Simulation summary

rhombohedral Al2GaInP4 (No. 160) | LDA | computed electronic band gap: 1.13 eV
CuAu-ordered Ga2PAs (P-4m2) | PBEsol | volume: 21.3 A^3/atom
hexagonal AlInS3 (No. 194), +1% [11-20] uniaxial strain | HSE06@PBE | computed Eg^dir: 2.191 eV
trigonal ordered Ti0.5Zr0.5S2 (No. 156), +1.5% [11-20] uniaxial strain | LDA | softest optical mode frequency at q = 0 (negative if unstable): -33.76 cm⁻¹
CdI2-type HfSe2, sheared by +2.4% between the [11-20] and [0001] axes | GW (G₀W₀@PBE) | computed Eg^dir: 2.027 eV [experiment: unstrained HfSe2 (1T, P-3m1): smallest direct gap = 2.02 eV (reflectivity)]
monoclinic AlGa6InN8 (No. 6), -1% isotropic strain within the (010) plane | PET-OMat-S (machine-learned potential) | volume: 11.9 A^3/atom
tetragonal NbO6ScSr2 (No. 123) | PBEsol (remark: doubtful: it includes the strain energy of another functional's geometry) | enthalpy of formation: -3.18 eV per atom
cubic AsLi3 (No. 225) | PW91 | volume: 14.6 A^3/atom [experiment: AsLi3 (P63/mmc): volume = 16.27 Å³/atom (diffraction)]
tetragonal BaCaHf2O6 (No. 123) | PBEsol (remark: without LO-TO splitting) | maximum zone-center phonon frequency (no LO-TO splitting): 808 cm⁻¹
tetragonal O6PbSrZr2 (No. 123) | r2SCAN | enthalpy of formation: -3.15 eV per atom
SnMoS2Te2 (P3m1) | rev-vdW-DF2 | enthalpy of formation: -0.30 eV per atom
trigonal GePtSb2Te5 (No. 156), -1.5% isotropic strain within the (0001) plane | rev-vdW-DF2 | computed electronic band gap: 0.00 eV
Fe2CoMn (P4/mmm) | PBEsol (remark: without LO-TO splitting) | maximum zone-center phonon frequency (no LO-TO splitting): 285 cm⁻¹
tetragonal C2Ca3Cd2Hf3 (No. 115), +3% isotropic strain within the (001) plane | r2SCAN | E_strain: 17.92 meV atom⁻¹ | direction-averaged in-plane stress σip (positive for tension): 4.352 GPa
MoS6W2, 2D sheet | HSE06@PBE | computed Eg^dir: 2.470 eV
tetragonal CoNi9Pt2 (No. 123) | PBE | density of states within about 0.4 eV of the Fermi energy: 1.474 states/eV per atom | spin polarization near EF: -60.75 % | highest spin moment of any atom: 1.833 Bohr magnetons